First-principles data

At the r²SCAN level, hexagonal CsRbLa2O4 in P-6m2 (+3% biaxial strain parallel to (0001)) shows a lattice constant a of 3.864 Å, a lattice constant c of 13.19 Å, a density of 5.453 g/cm³, a mean distance to the nearest neighbour of 2.655 Å, a shortest distance from Rb to its first shell of neighbours of 3.042 Å and a longest distance from Rb to its first shell of neighbours of 3.042 Å. At the r²SCAN level, tetragonal TiCoPtAl in I-4m2 shows a lattice constant a of 3.929 Å, a lattice constant c of 7.028 Å, a density of 10.07 g/cm³ and a mean distance to the nearest neighbour of 2.636 Å. When TiCu2Al (Fm-3m) is measured, a = 6.024 Å. According to r²SCAN, TiCu2Al in Fm-3m has a lattice constant a of 5.980 Å, a density of 6.271 g/cm³, a mean distance to the nearest neighbour of 2.590 Å, a shortest distance from Ti to its first shell of neighbours of 2.590 Å and a longest distance from Ti to its first shell of neighbours of 2.590 Å. According to r²SCAN+D3(BJ), rhombohedral AlTe in R-3m has a lattice constant a of 4.091 Å, a lattice constant c of 25.93 Å, a density of 4.097 g/cm³ and a mean distance to the nearest neighbour of 2.608 Å.